First-principles data

Hg$_5$In$_2$Te$_8$ (space group No. 119), thallium substitutional on mercury (site 1 of 2), on 1 of 10 sublattice sites | DFT-PBE | theoretical E$_{LUMO}$ − E$_{HOMO}$ 0.000 eV
CdO$_5$Se$_2$ (space group No. 15), (001) slab, 7.8 Å thick | DFT-PBEsol | mean nearest-neighbor separation 1.767 Å | film thickness (nucleus to nucleus) 6.819 Å | separation of the closest pair of atoms 1.670 Å
MgZn3O4 (space group Amm2) | DFT-PBE | theoretical electronic band gap 1.23 eV [experimental value: Mg0.25Zn0.75O (alloy, wurtzite, P63mc): band gap 3.8 eV (film, 300 K, optical absorption)]
germanium phosphide (GeP) (space group No. 12), two-dimensional structure, 1-layer | HSE06@PBE | theoretical electronic band gap 2.35 eV [experimental value: bulk GeP (C2/m): band gap 0.9 eV]